Compound; Space group; System; Method; Remark; Top optical phonon [cm-1]; experiment
HfMo2WN2; P4mm, #99; -; PET-OMat-S (machine-learned potential); without LO-TO splitting; 622; -
beta-NiAl; -; -1.5% isotropic strain within the (001) plane; MACE-MPA-0 (machine-learned potential); without LO-TO splitting; 282; -
MnFe2Si; Fm-3m; -; GGA-PBEsol; without LO-TO splitting; 353; -
Nb3Al3C5; P63/mmc, #194; -; PET-MAD-S 1.6 (machine-learned potential); without LO-TO splitting; 871; -
Ga2AlN3; P63mc; +3.38% shear strain between [0001] and [11-20]; GGA-PBEsol; without LO-TO splitting; 801; -
ordered AlAs0.5Sb0.5; P3m1, #156; -; GGA-PBEsol; without LO-TO splitting; 354; -
ZrHf2Nb2N5; R3m; -; PET-OMAD-S (machine-learned potential); without LO-TO splitting; 560; -
PrBiS2Cl2; P4mm, #99; -; SevenNet-0+D3(BJ) (machine-learned potential); without LO-TO splitting; 310; -
trigonal Se; -; -1.2% isotropic strain within the (10-10) plane; PBE+D3(BJ); without LO-TO splitting; 207; unstrained Se (chain-structured selenium, P3121): highest zone-centre phonon = 236 cm⁻¹ (powder, Raman spectroscopy)
layered perovskite Li2SrTa2O7; I4/mmm, #139; -; r²SCAN; without LO-TO splitting; 789; -
SnFCl; P4/nmm, #129; -; SevenNet-l3i5 (machine-learned potential); without LO-TO splitting; 223; -
SnS; Pnma, #62; -2.4% equibiaxial strain in (010), other strain components zero; GGA-PBEsol; without LO-TO splitting; 283; -
InGaN2; P3m1; -; LDA; without LO-TO splitting; 663; -
ordered Mg0.25Zn0.75O; P-4m2, #115; +4.5% [110] uniaxial strain; MACE-MPA-0 (machine-learned potential); without LO-TO splitting; 552; -
AgCuO; Cmme, #67; -; GGA-PBEsol; without LO-TO splitting; 677; -
anatase-type ZrO2; -; -; LDA; without LO-TO splitting; 637; ZrO2 (monoclinic, P21/c): highest zone-centre phonon = 753 cm⁻¹ (powder, Raman spectroscopy)
ZrPI; -; 2D form, +2% equibiaxial in-plane strain; r²SCAN; without LO-TO splitting; 296; -
2H-ScCuO2; P63/mmc, #194; +2.4% isotropic strain within the (10-10) plane; PET-OMat-S+D3(BJ) (machine-learned potential); without LO-TO splitting; 687; -
rock-salt YAs; -; -2.25% [001] uniaxial strain; GGA-PBEsol; without LO-TO splitting; 220; -
GaBP2; P-4m2, #115; -; MACE-MPA-0 (machine-learned potential); without LO-TO splitting; 492; -
TaN; P63/mmc, #194; -3% isotropic strain within the (0001) plane; GGA-PBEsol; without LO-TO splitting; 621; -
ZrGeO4; Cmmm, #65; +1% [100] uniaxial strain; GGA-PBEsol; without LO-TO splitting; 774; unstrained ZrGeO4 (I41/a): highest zone-centre phonon = 802 cm⁻¹ (powder, Raman spectroscopy)
Al2O3; R3m, #160; +1.6% [0001] uniaxial strain; GGA-PBE; without LO-TO splitting; 833; unstrained Al2O3 (corundum, R-3c): highest zone-centre phonon = 751 cm⁻¹ (ceramic, Raman backscattering)
Sn3Si7; R3m; -; GFN1-xTB (tight binding); without LO-TO splitting; 459; -
ordered Hf0.5Zr0.5C; P4/mmm, #123; -1.5% [100] uniaxial strain; GGA-PBE; without LO-TO splitting; 548; -
Ag2NiSn; Pmmn; -; SevenNet-0 (machine-learned potential); without LO-TO splitting; 178; -
Li2CuTeS3I; Cm, #8; -; PET-MAD-S 1.6 (machine-learned potential); without LO-TO splitting; 389; -
alpha-GeTe; -; +2.25% isotropic strain within the (0001) plane; GGA-PBE; without LO-TO splitting; 125; unstrained GeTe (rhombohedral, R3m): highest zone-centre phonon = 122 cm⁻¹ (A1 mode, Raman)
LiCaMg2; P4/mmm, #123; +3.6% equibiaxial strain in (001), other strain components zero; MACE-MPA-0 (machine-learned potential); without LO-TO splitting; 265; -
rock-salt NbC; -; -; GGA-PBEsol; without LO-TO splitting; 542; zone-centre TO phonon = 17 THz (zone-centre optical mode, TO and LO not distinguished)
Li3PS4; I-42m; at 5 GPa; r²SCAN; without LO-TO splitting; 561; -
Pd2In7Sn3; P3m1, #156; -; PET-OMat-S (machine-learned potential); without LO-TO splitting; 144; -